Calculated properties

AcSn3 (space group Pm-3m), (111) surface by r2SCAN → E_surf 0.5 J/m^2
rhombohedral Al₄La₃SrO₁₂ (space group #166) by r2SCAN (remark: the magnetic order is undecided) → net magnetic moment μ 0.0 Bohr magnetons per atom
VO2F·H2O (space group P1) by HSE06 → computed band gap 3.4 eV
rhombohedral Ru₄HgNa₃O₁₂ (space group #146) by HSE06 → V/N 12 Å³ per atom
orthorhombic NiHf (space group #51), (111) slab, no spin by r2SCAN → work function 3.9 eV
tetragonal Al₂Fe₄TaTi (space group #123) by r2SCAN → formation energy from the elements -0.3 eV atom⁻¹
tetragonal Be₃MgO₄ (space group #121) by r2SCAN → shear modulus μ 107 GPa, elastic modulus 270 GPa
tetragonal Ga₄Rh₃Mn (space group #139) by r2SCAN → D_calc 9.74 g/cm^3, energy relative to the most stable decomposition products 92 meV/atom, atomization energy per atom 4.39 eV atom⁻¹, density of states at the Fermi level 0.45 per eV per atom
Sr2CoNbO6 (space group Fm-3m) by r²SCAN+U → bulk modulus K 188 GPa
InGa2S4 (space group Imm2) by r²SCAN+rVV10 → V/N 23 Å³ per atom
hexagonal La₁₅Ge₉O (space group #186) by r2SCAN → shear modulus μ 29 GPa, elastic modulus 73 GPa
orthorhombic SnPd₄Sb₃ (space group #44) by r2SCAN → net magnetic moment μ 0.0 Bohr magnetons per atom
triclinic Al₄In₄NiZnF₃₀ (space group #2) by r²SCAN+rVV10 → net magnetic moment μ 0.0 Bohr magnetons per atom
orthorhombic BeZnS₂ (space group #26) by r2SCAN → V/N 17 Å³ per atom
cubic ScBa₂SbO₆ (space group #225) by r2SCAN → D_calc 6.42 g/cm^3, atomization energy per atom 5.72 eV atom⁻¹ [expt.: ScBa2SbO6 (tetragonal): density = 6.54 g/cm³]
Rh3CuH (space group P-3m1), (0001) surface by RPBE → carbon adsorption energy calculated with the RPBE functional 1.58 eV
orthorhombic As₂O₅ (arsenic anhydride) (space group #62) by r2SCAN → V/N 11 Å³ per atom [expt.: As2O5 (P212121): volume = 12.07 Å³/atom (diffraction)]
orthorhombic Nb₂TaBa₂TlO₁₀ (space group #51) by r2SCAN → D_calc 6.76 g/cm^3, energy relative to the most stable decomposition products 13 meV/atom, atomization energy per atom 6.41 eV atom⁻¹
rhombohedral Al₂MgTe₂S₂ (space group #166) by G0W0 from r²SCAN (with r²SCAN's spin-orbit coupling added) → computed minimum direct band gap (G0W0+SOC) 4.20 eV, computed energy of the minimum direct gap above Eg in G₀W₀ with SO coupling 0.72 eV
trigonal Mo₃N₃H (space group #150) by r2SCAN → net magnetic moment μ 0.0 Bohr magnetons per atom
InAlS3 (space group Cmc21) by r²SCAN+rVV10 → D_calc 3.55 g/cm^3, atomization energy per atom 4.14 eV atom⁻¹
cubic Pt₇Ni (space group #215), (100) slab by r2SCAN → work function 5.6 eV
hexagonal V₂MnSe₃ (space group #187) by r2SCAN → V/N 19 Å³ per atom
gamma-phosphorus(V) nitride (space group #44) by r²SCAN+rVV10 → computed smallest direct gap 3.87 eV
B1 strontium monoselenide by r²SCAN+rVV10 → bulk modulus K 47 GPa [expt.: bulk modulus = 43 GPa (rock-salt)]
orthorhombic GaLiCs₂As₂ (space group #72) by HSE06+D3 → computed smallest direct gap 1.79 eV, computed Eg^SOC 1.63 eV, D_calc 5.06 g/cm^3, energy relative to the most stable decomposition products -55 meV/atom
GdBi11Ge12Te36 (space group C2) by r²SCAN+rVV10 → D_calc 6.42 g/cm^3, energy relative to the most stable decomposition products 3 meV/atom, atomization energy per atom 3.10 eV atom⁻¹
Hf6W3Mo2Re6Zn (space group R-3m) by r2SCAN → average vacancy-set energy 3.61 eV
orthorhombic PtFe₂ (space group #65), interstitial H (Hᵢ) by r2SCAN → Eb of one added H atom -0.14 eV, volume change on inserting one H atom 1.1 Å3, M_tot(host cell + one H atom) − M_tot(host cell) -0.10 μB, decrease in total magnetic moment on adding one H atom 0.10 μB
monoclinic Co₂ZnN₂ (space group #12) by r2SCAN → formation energy from the elements 0.3 eV atom⁻¹
Sr15SnW8O40 (space group P1) by r²SCANh → formation energy from the elements -2.9 eV atom⁻¹
rhombohedral NaSbTe₂ (space group #166) by HSE06 → computed smallest direct gap 1.45 eV, computed Eg^SOC 0.97 eV [expt.: NaSbTe2 (alloy, Fm-3m): band gap = 0.47 eV]